Simulation summary

crystal; space group; system; functional; result; measured
TlCr2F7; Imma; -; r2SCAN+U; net magnetization 0.00 μ_B/atom; -
rhombohedral TlCrO2; R-3m; -; DFT-r2SCAN; "maximum local magnetic moment 2.37 μB; μ_0M_s 0.62 T; magnitude of the spin polarization at the Fermi level 77 %; energy advantage of parallel spin alignment over the best alternative arrangement 3 meV per magnetic atom"; -
tetragonal TiTaO4; I41md; -; r2SCAN+U; computed band-gap energy 1.25 eV; -
trigonal PtAs2O6; P-31m; -; DFT-r2SCAN; formation energy from the elements -0.94 eV per atom; -
antiperovskite Sc3TlC; -; -; DFT-PBE; net magnetization 0.00 μ_B/atom; -
trigonal La2IrI2; P-3m1; -; vdW-DF-cx; volume 33.8 Å3/atom; -
rock-salt LaTe; Fm-3m; -; DFT-r2SCAN; "lowest optical phonon frequency at Γ 148 cm⁻¹; maximum phonon frequency ω_max at the Gamma point (no NAC) 148 cm⁻¹"; -
triclinic Rb4Bi5Se10; P-1; -; r2SCAN+rVV10; formation energy from the elements -0.79 eV per atom; -
hexagonal RbLi3Br4; P63mc; -; r2SCAN+rVV10; formation energy from the elements -1.71 eV per atom; -
rhombohedral VW(BO3)2; R-3; -; r2SCAN+U; "density 6.09 g cm⁻³; ΔE vs. competing phases 13 meV per atom"; -
GaSCl; I41md; -; DFT-PBE; computed minimum direct energy gap 2.46 eV; -
β-MoB; Cmcm; (111) surface; DFT-r2SCAN; E_surf 2.63 J/m2; -
rhombohedral Sr2Bi2Sn3I10; R3m; -; r2SCAN+rVV10; volume 41.6 Å3/atom; -
orthorhombic-I ZrO2; Pbca; -; the RPA on formation and cohesion (on PBEsol's orbitals); RPA cohesive energy 7.23 eV per atom; ZrO2 (phase not stated): cohesive energy 7.6 eV per atom
CsTlF3; Fm-3m; -; DFT-r2SCAN; "density 5.96 g cm⁻³; ΔE vs. competing phases -15 meV per atom; cohesive energy per atom 3.52 eV per atom"; -
SrGe2N2; P-3m1; -; a learned potential, on a structure that the potential relaxed and DFT didn't; "volume of the MLFF-optimized structure without DFT optimization 16.08 Å3/atom; MLIP formation energy (MLIP-relaxed structure, no DFT relaxation) -0.110 eV per atom; MLP-predicted formation energy with respect to competing phases for a structure relaxed by the MLP only, without DFT 465 meV per atom"; -
hexagonal LaRh2Pt3; P6/mmm; -; DFT-r2SCAN; "density 14.25 g cm⁻³; ΔE vs. competing phases 39 meV per atom; cohesive energy per atom 5.95 eV per atom; D(E_F) 0.93 per eV per atom"; -
tetragonal Cs4NiAg2O2; I4/mmm; -; DFT-PBE; net magnetization 0.00 μ_B/atom; -
Ca3PCl3 perovskite; -; -; DFT-HSE06; computed minimum direct energy gap 2.78 eV; -
Li2BeCl4; P-42m; -; r2SCANh; computed band-gap energy 7.33 eV; -
rhombohedral aluminum sulfide (Al2S3); R-3c; -; G0W0 with the Wannier-Mott model (from r2SCAN); lowest G₀W₀-BSE excitation energy at Q = 0 4.04 eV; -
cubic TiFeBeSi; F-43m; -; DFT-r2SCAN; "density 5.31 g cm⁻³; cohesive energy per atom 4.82 eV per atom"; -
CoPt3O6; Cmmm; -; r2SCAN+U; "G-modulus 82 GPa; Young modulus 218 GPa"; -
filled skutterudite ThFe4P12; -; -; DFT-r2SCAN; bulk modulus B 171 GPa; -
FePS4; P-42m; -; r2SCAN+rVV10; "density 2.73 g cm⁻³; ΔE vs. competing phases 115 meV per atom; cohesive energy per atom 3.74 eV per atom"; -
tetragonal cadmium thioaluminate (CdAl2S4); I-42m; -; HSEsol; volume 21.9 Å3/atom; CdAl2S4 (I-4): volume 22.82 Å³/atom (diffraction)
orthorhombic Li3P2O2N3; Cmc21; -; DFT-r2SCAN; "density 2.75 g cm⁻³; ΔE vs. competing phases 5 meV per atom; cohesive energy per atom 4.77 eV per atom"; -
tetragonal holmium oxybromide (HoOBr); P4/nmm; -; DFT-PBE; formation energy from the elements -2.94 eV per atom; -
Rb2Pd; Fm-3m; -; DFT-PBE; net magnetization 0.00 μ_B/atom; -
orthorhombic CaVO3; Pnma; -; a test of r2SCAN's magnetic order (no splitting calculated); mean AM spin splitting at the HSE06 level 0.000 eV; -
WB; P-6m2; -; DFT-PBE; formation energy from the elements 0.08 eV per atom; WB (α, tetragonal Bg α-MoB-type, I41/amd): formation enthalpy -63 kJ/mol, or -0.326 eV/atom (298 K)
CaFeSi2O6; C2/c; -; DFT-PBE; net magnetization 0.00 μ_B/atom; -